{"compound": "SrPb₂O₂Br₂", "space_group": "No. 12", "method": "r2SCAN+rVV10", "formation enthalpy [eV per atom]": -1.86}
{"compound": "Zn₂GaNO₂", "space_group": "No. 36", "method": "HSE06", "a-axis length [Å]": 9.638, "cell parameter along the b axis [Å]": 5.608, "unit-cell edge length c [Å]": 5.235, "ρ [g cm⁻³]": 5.785, "⟨dNN⟩ [Å]": 1.922}
{"compound": "IrAl5", "space_group": "Pmmm", "system": "+0.8% biaxial strain in the (010) plane", "method": "HSE06", "remark": "without LO-TO splitting", "highest Γ-point phonon frequency [cm⁻¹]": 404}
{"compound": "Ba4TeSI2", "space_group": "P2/m", "method": "HSE06", "average volume per atom [Å³/atom]": 40.4}
{"compound": "ordered MoSe₀.₅Te₁.₅", "space_group": "No. 6", "system": "-1.5% uniaxial deformation along [100]", "method": "rVV10", "remark": "without LO-TO splitting", "highest Γ-point phonon frequency [cm⁻¹]": 293}
{"compound": "Si₅C", "space_group": "No. 156", "system": "pressurized to 2 GPa", "method": "HSE06", "calculated Eg [eV]": 0.00}
{"compound": "BaSnTeO₆", "space_group": "No. 188", "system": "lattice parameters set to BaGeTeO₆ values", "method": "vdW-DF2", "calculated direct band gap [eV]": 2.852}
{"compound": "Mo2Al3", "space_group": "Fdd2", "method": "PET-OMAD-S (machine-learned potential)", "min. optical phonon freq. at Γ (imag. as negative) [cm⁻¹]": 73.92}
{"compound": "HfZr₂", "space_group": "No. 139", "method": "r2SCAN", "phonon-limited basal-plane resistivity at room temperature [μΩ·cm]": 36.31, "e-ph resistivity at room temperature (I ∥ c) [μΩ·cm]": 49.09, "electron-phonon interaction constant lambda": 1.183, "average distance an electron travels between collisions at room temperature [nm]": 2.018}
{"compound": "Ca2VO3", "space_group": "C2/m", "method": "HSEsol", "average volume per atom [Å³/atom]": 11.9}
{"compound": "O3-LiCoO₂", "method": "GLLB-SC", "calculated Eg [eV]": 2.55}
{"compound": "rutile MoO₂", "space_group": "No. 136", "method": "mBEEF", "average volume per atom [Å³/atom]": 11.4, "experiment": "volume 11.02 Å³/atom (diffraction)"}
{"compound": "Sr₃VBiO₈", "space_group": "No. 160", "method": "HISS", "CBM effective mass [m_e]": 0.47}
{"compound": "Ba₂Fe₂Rh₂BiAs₃", "space_group": "No. 5", "method": "HSE06", "average volume per atom [Å³/atom]": 21.6}
{"compound": "CaScRh2", "space_group": "P4/mmm", "method": "HSE06", "remark": "doubtful: it includes the strain energy of another functional's geometry", "formation enthalpy [eV per atom]": -0.85}
{"compound": "Y₆NbO₁₂", "space_group": "No. 148", "method": "HSE06", "formation enthalpy [eV per atom]": -3.43}
{"compound": "CoNiAl2", "space_group": "Cm", "method": "r2SCAN", "electronic DOS in a window of about ±0.2 eV centered on the Fermi energy [states/eV per atom]": 0.525, "mean Fermi speed [10⁵ m/s]": 3.333, "intraband plasma frequency ωp (isotropic average) [eV]": 4.104, "product of resistivity and electron mean free path, averaged over directions [10⁻¹⁶ Ω m²]": 12.22}
{"compound": "YTlGeI₆", "space_group": "No. 149", "method": "HSE06", "formation enthalpy [eV per atom]": -1.08}
{"compound": "CsRbGeBr₂Cl₂", "space_group": "No. 107", "method": "LDA", "elastic constant C13 [GPa]": 12.69, "elastic constant C33 [GPa]": 50.83, "elastic constant C44 [GPa]": 1.13, "Poisson's ratio (Voigt–Reuss–Hill average)": 0.380, "polycrystalline longitudinal sound velocity [km s⁻¹]": 2.924, "vt (polycrystal) [km s⁻¹]": 1.289}
{"compound": "WNb5", "space_group": "C2/m", "method": "PET-OMat-S (machine-learned potential)", "average volume per atom [Å³/atom]": 17.9}
{"compound": "MnPt5Fe2", "space_group": "I4/mmm", "method": "PET-OMat-S (machine-learned potential)", "remark": "not the ground state", "average volume per atom [Å³/atom]": 14.6}
{"compound": "CaGeI₄", "space_group": "No. 12", "method": "r2SCAN+rVV10", "calculated Eg [eV]": 2.59}
{"compound": "Sr₆ZrO₈", "space_group": "No. 225", "system": "[111] axis strained by +4.5%, remaining dimensions unchanged", "method": "PBEsol", "min. optical phonon freq. at Γ (imag. as negative) [cm⁻¹]": 55.53, "ε∞ (isotropic average)": 3.672, "direction-averaged n(0)": 1.916, "signed birefringence (nε − nω)": 0.019}
{"compound": "In₅N₂P₂As", "space_group": "No. 160", "system": "+2.4% biaxial strain parallel to (0001)", "method": "PBEsol", "electronic DOS in a window of about ±0.2 eV centered on the Fermi energy [states/eV per atom]": 0.086, "strain energy Es [meV atom⁻¹]": 10.43, "average of the two in-plane principal stresses (tension taken as positive) [GPa]": 3.078}
{"compound": "ordered Cs₁.₅Rb₀.₅N₃Cl", "space_group": "No. 75", "method": "SCAN+rVV10", "CBM effective mass [m_e]": 0.75}
{"compound": "Y2Ag2SeS3", "space_group": "Cm", "method": "MVS", "CBM effective mass [m_e]": 0.84}
{"compound": "Na2BF5", "space_group": "I41/amd", "method": "PET-MAD-S 1.6 (machine-learned potential)", "bulk modulus [GPa]": 37}
{"compound": "InGaAl₂N₃P", "space_group": "No. 6", "method": "PET-MAD-S 1.6 (machine-learned potential)", "formation enthalpy [eV per atom]": -0.59}
{"compound": "ScAuSn", "space_group": "No. 186", "method": "r2SCAN", "electronic DOS in a window of about ±0.2 eV centered on the Fermi energy [states/eV per atom]": 0.225}
{"compound": "Nb₃VP₄", "space_group": "No. 156", "method": "WC", "formation enthalpy [eV per atom]": -0.84}
{"compound": "3R-TaSe₂", "method": "TM", "electronic DOS in a window of about ±0.2 eV centered on the Fermi energy [states/eV per atom]": 0.787, "mean Fermi speed [10⁵ m/s]": 2.675}
{"compound": "LiIO3", "space_group": "P63", "system": "+0.8% biaxial strain in the (0001) plane", "method": "PBEsol", "remark": "without LO-TO splitting", "highest Γ-point phonon frequency [cm⁻¹]": 776, "experiment": "unstrained LiIO3 (P63): highest zone-centre phonon 848 cm⁻¹ (single crystal, E1 polar mode, Raman)"}